formula	symmetry	system	theory	remark	electron affinity χ [eV]	observed
ordered Sn₀.₅Si₀.₅O₂ (0 1 0)	Cmmm, #65	slab thickness = 6.4 Å	PBE+D3(BJ)	-	5.77	-
MgCdHg3S5	Imm2	(100) surface, 6.2 Å film	PBE	-	4.47	-
β-gallium(III) selenide (0 1 0)	Cc, #9	slab thickness = 5.8 Å	HSE06@PBE	-	3.84	-
MgO	-	(110) film, about 8 Å thick	r2SCAN	-	2.16	-
TiSnPtSe₆	Cm, #8	ultrathin sheet, layer count 2	PBE	-	4.87	-
NaGeN (112̄0)	P6₃mc, #186	slab thickness = 6.2 Å	PBE+D3	-	2.12	-
zinc-blende InP	F-43m	(110) surface, 12.6 Å film	PBE+D3(BJ)	-	4.20	electron affinity 4.4 eV ((110) face, derived from the photoelectric threshold)
PbSbO2Cl	Cmcm	(100) surface, 11.4 Å film	HSE06	-	4.02	-
HfSTe	-	sheet, under +2% of biaxial strain in its plane	PBEsol+U	doubtful	4.66	-
zincblende aluminum arsenide (1 1 0)	F4̄3m, #216	slab thickness = 18.2 Å	PW91	-	4.36	AlAs (F-43m): electron affinity 3.5 eV (approximate value)
hafnium silicate (1 0 0)	P4̄2₁m, #113	slab thickness = 6.7 Å	HSE06	-	3.83	-
In₂AlAs₂Sb (0 1 0)	Imm2, #44	slab thickness = 8.6 Å	MS2	-	3.96	-
chalcopyrite copper gallium diselenide (1 1 0)	I4̄2d, #122	slab thickness = 8.0 Å	PBEsol	-	4.23	CuGaSe2 (I-42d): electron affinity 4 eV
GaAl4Sb5	Imm2	(100) surface, 8.7 Å film	PBE+D3(BJ)	-	3.85	-
ordered Sb₂Se₀.₅Te₂.₅	C2/m, #12	ultrathin sheet, layer count 2	rev-vdW-DF2	-	4.66	-
Pb5S3SeTe	R3m	(11-20) surface, 6.4 Å film	PBE	-	3.89	-